Compound & Space group & Method & Remark & Heat of formation [eV per atom] & measured \\
\hline
AlZnSbS & R3m & hybrid DFT (HSE06) & doubtful: it includes the strain energy of another functional's geometry & -0.55 & - \\
LuY$_5$N$_6$ & C2/m & rev-vdW-DF2 & doubtful: it includes the strain energy of another functional's geometry & -2.00 & - \\
Ga$_3$NiRu$_2$Zr$_3$ & P$\bar{6}$2m & PET-OMat-S (machine-learned potential) & - & -0.61 & - \\
AlHfTi$_6$ & P$\bar{6}$m2 & DFT-PBEsol & - & -0.07 & - \\
CSi3 & Cm & PET-OMAD-S (machine-learned potential) & - & 0.11 & - \\
GaCsBr$_3$ & C2/m & DFT (r2SCAN) & - & -1.56 & - \\
BaCaZn2Ge2 & Imm2 & hybrid DFT (HSE06) & - & -0.52 & - \\
Ni$_2$RhZr$_3$ & P4/mmm & SevenNet-l3i5 (machine-learned potential) & - & -0.51 & - \\
Ta5NbC2N4 & Amm2 & DFT-PBEsol & - & -1.01 & - \\
CaCs$_2$TeS & Ima2 & hybrid DFT (HSE06) & - & -1.47 & - \\
AgGePSe & R3m & DFT (r2SCAN) & - & -0.06 & - \\
Co2FeAl & P4/mmm & r²SCAN+rVV10 & doubtful: it includes the strain energy of another functional's geometry & -0.39 & Co2FeAl (alloy, Pm-3m): formation enthalpy -90 kJ/mol (298 K, high-temperature direct synthesis calorimetry) \\
VCdO$_3$ & Cmcm & DFT (r2SCAN) & - & -2.10 & - \\
Ca$_4$PBiO & I4mm & SevenNet-0 (machine-learned potential) & - & -1.59 & - \\
Al$_3$GaIn$_2$As$_6$ & P$\bar{4}$m2 & DFT (r2SCAN) & - & -0.51 & - \\
Zr$_4$CP$_3$ & Pm$\bar{3}$m & PET-OMAD-S (machine-learned potential) & - & -1.16 & - \\